Compound  Space group  System  Method  Remark  Cell volume per atom [Å³ per atom]  experiment
TiNiGe  P-62m  (10-10)-plane biaxial strain: -0.8%  optPBE-vdW  -  14.0  -
CrFe2Co  I-4m2  -  BEEF-vdW  doubtful  11.5  -
Ga2In2As3Sb  P3m1  -  rSCAN  -  27.1  -
CuSc2AlO5  P3m1  -  r²SCAN+rVV10  -  11.4  -
MoNi2Cu  I4/mmm  -  DFT (PBEsol)  -  11.8  -
F  I4/mmm  -  rVV10  -  10.9  -
RuSe4  C2/m  (001)-plane biaxial strain: -1.5%  rev-vdW-DF2  -  20.8  -
Cd4SeSTe2  Aem2  -  Stillinger-Weber (force field)  -  29.9  -
MgPd5Cu2  I4/mmm  -  PET-MAD-S 1.6 (machine-learned potential)  -  14.2  -
NiAl2  C2/m  (100)-plane biaxial strain: -1.5%  r2SCAN meta-GGA  -  13.0  -
RhCoAl2  Fm-3m  -  MACE-MPA-0 (machine-learned potential)  -  12.7  -
In2AlP3  C2/m  (001)-plane biaxial strain: +2.25%  WC  -  19.8  -
NaBaCdBi  P4/nmm  -  DFT (PBEsol)  -  32.2  -
Li2HgGeS2Se2  Fmm2  +2% biaxial strain in the (001) plane  HSE06 hybrid DFT  -  23.3  -
H6SeSBr2  R3m  (0001)-plane biaxial strain: -1%  HSE06+D3  -  16.5  -
InGaAl8As4P6  Pm  -  WC  -  21.9  -
C6H10N2O4  Ibam  at 6 GPa  MACE-MPA-0+D3(BJ) (machine-learned potential)  -  7.2  C6H10N2O4 (Ibam) at ambient pressure: volume = 8.17 Å³/atom (293 K, diffraction)
InAl2GaSb3As  Pm  +2% biaxial strain in the (001) plane  r2SCAN meta-GGA  -  29.8  -
Ti2GaC MAX phase  P6_3/mmc  (11-20)-plane biaxial strain: -1.5%  SevenNet-0 (machine-learned potential)  -  13.6  -
Ni4AgAl3  P4/mmm  -  r2SCAN meta-GGA  -  12.2  -
LiNi5  Cmmm  -  DFT (PBEsol)  -  10.4  -
CaCrH6  R-3  -  r2SCAN meta-GGA  -  8.5  -
GeSnO2I2  P4mm  -  r²SCAN+rVV10  -  22.1  -
HfZrV2Se8  P2/m  at 3 GPa  rev-vdW-DF2  -  20.9  -
Cr8Pt  I4/mmm  -  r²SCAN+rVV10  -  11.8  -
Zr2Ta2C3  C2/m  -  r2SCAN meta-GGA  -  13.5  -
C4H4N6O5  P2_1/c  -  rVV10  -  9.6  volume = 9.84 Å³/atom (294 K, diffraction)
Al3B5N5As3  P3m1  -  rev-vdW-DF2  -  11.2  -
Y2Si2O7  P21/m  -2% biaxial strain in the (001) plane  r2SCAN meta-GGA  -  12.5  unstrained Y2Si2O7 (P21/m): volume = 12.79 Å³/atom (diffraction)
HgSnSTe  R3m  -  r2SCAN meta-GGA  -  26.3  -
ordered GaSb0.6As0.4  C2  -  r2SCAN meta-GGA  -  26.3  -
BaSrSnO4  Cmc21  -  HSE06 hybrid DFT  -  15.6  -